Q: What does r²SCAN give for IrVTi$_{2}$ [Ama2]?
A: The resistivity × MFP, worst axis is 21.1 ×10⁻¹⁶ Ω m².

Task: estimate the r2SCAN+rVV10 result for InGeBr3 [Cmcm].
Answer: effective mass of electrons along the crystallographic a axis 0.23 m_e, electron effective mass along b 0.50 m_e and m$_{e}$*[001] 0.66 m_e

Task: estimate the GW (G0W0 from r2SCAN) result for WSnO$_{4}$ [Pnna].
Answer: calculated band-gap energy 2.60 eV
Measurements on it find a band gap of 1.7 eV (α, approximate).

Q: What does r²SCAN give for Sc2CoAl4Ge2 [I4/mmm]?
A: The electric field gradient V$_{zz}$ at Ge is 0.70 ×10²¹ V/m², the asymmetry parameter of the electric field gradient at Ge is 0.00, the absolute value of eQV_zz/h at the germanium nucleus is 3.31 MHz and the highest zero-field quadrupole resonance frequency of the Ge nuclei is 0.552 MHz.

Q: What does r²SCAN give for Au$_{12}$Ag$_{3}$Ni [P4/mmm]?
A: The mean Ni Bader volume is 11.6 Å³, the mean Ag Bader volume is 15.1 Å³ and the mean Au Bader volume is 18.0 Å³.

Q: What does r2SCAN+rVV10 give for SbO$_{2}$H$_{5}$Cl$_{6}$ [C2/c]?
A: The absolute value of eQV_zz/h at the oxygen nucleus is 8.94 MHz and the highest zero-field quadrupole resonance frequency of the O nuclei is 2.55 MHz.

Q: What does r²SCAN give for WSb$_{2}$O$_{6}$ [P2$_{1}$]?
A: The volume is 14.3 A^3/atom.
As measured, WSb2O6 (P-1) has a volume of 14.04 Å³/atom (295 K, diffraction).

Task: estimate the r²SCAN result for Ga$_{6}$Ni$_{4}$La [P$\bar{6}$m2].
Answer: nearest-neighbour bond length d(Ni–Ga) 2.41 Å and nearest-neighbour bond length d(La–Ga) 3.13 Å